Calculated properties

HfTi7N8O4 [Imm2] (on the lattice of HfZr7N8O4) was studied in DD-PBE0, where its calculated min. direct gap equals 1.935 eV. Ni6SiGe [P4/mmm] (+1% uniaxial strain along [100]) was studied in r2SCAN, where its strain energy per atom equals 0.698 meV/atom and its axial stress under uniaxial loading (tensile positive) equals 2.262 GPa. CeZnGe [P63/mmc] was studied in r2SCAN (remark: doubtful), where its V/N equals 22.3 A^3/atom. La4Pb3 [R-3] was studied in PET-MAD-S 1.6 (machine-learned potential), where its polycrystalline shear modulus in the Voigt-Reuss-Hill approximation equals 19.51 GPa, its Young's modulus (Voigt–Reuss–Hill average) equals 51.28 GPa, its elastic stiffness coefficient c11 equals 67.96 GPa, its elastic stiffness coefficient c12 equals 34.25 GPa, its elastic stiffness coefficient c13 equals 34.65 GPa and its elastic stiffness coefficient c33 equals 70.83 GPa. Within MACE-MPA-0 (machine-learned potential), LaTlS2 [R-3m] is found to have a polycrystalline shear modulus in the Voigt-Reuss-Hill approximation of 20.03 GPa, a Young's modulus (Voigt–Reuss–Hill average) of 51.31 GPa, an elastic stiffness coefficient c11 of 74.38 GPa, an elastic stiffness coefficient c12 of 24.35 GPa, an elastic stiffness coefficient c13 of 25.53 GPa and an elastic stiffness coefficient c33 of 55.23 GPa. Within r2SCAN, Fe2Sn [P-3m1] (spins alternating (11-20) planes) (remark: doubtful: it includes the strain energy of another functional's geometry) is found to have an energy difference E − E(FM start) of 140.6 meV per Fe atom. Within PBEsol, Rb3K2LiAs2 [R-3m] (on the lattice of Rb3K2LiSb2) is found to have an elastic stiffness coefficient c33 of 13.79 GPa, an elastic stiffness coefficient c44 of 3.42 GPa, a VRH Poisson's ratio of 0.242, a longitudinal acoustic velocity (polycrystalline average) of 2.273 km/s, an isotropic aggregate V_S of 1.325 km/s and a Debye temperature (elastic) of 129.5 K. Within r2SCAN, AlBiS [Pnma] is found to have a real refractive index (589 nm) of 2.960, an extinction coefficient κ (λ = 589 nm) of 0.921, a real refractive index (193 nm) of 1.680 and an extinction coefficient κ (λ = 193 nm) of 1.901. Experiment gives CO2 (alpha-CO2 (cubic), Pa-3) a highest zone-centre phonon of 2344 cm⁻¹ (film, 65 K, infrared transmission spectroscopy). CO2-III [Cmce] (+1.5% biaxial strain in the (010) plane) was studied in rVV10 (remark: without LO-TO splitting), where its ω_max(Γ) equals 2293 cm-1. NiPd3Te6 [R3m] was studied in PBEsol, where its calculated band-gap energy equals 0.00 eV. Within r2SCAN, CsBiS2 [R3m] is found to have a polycrystalline shear modulus in the Voigt-Reuss-Hill approximation of 21.22 GPa, a Young's modulus (Voigt–Reuss–Hill average) of 54.09 GPa, an elastic stiffness coefficient c11 of 66.75 GPa, an elastic stiffness coefficient c12 of 25.64 GPa and an elastic stiffness coefficient c13 of 24.77 GPa. Within PET-OMat-S (machine-learned potential), Fe2CoNiB4 [Amm2] (-1% biaxial strain in the (010) plane) is found to have a strain energy per atom of 2.413 meV/atom and a mean in-plane normal stress in the tension-positive convention of -4.948 GPa.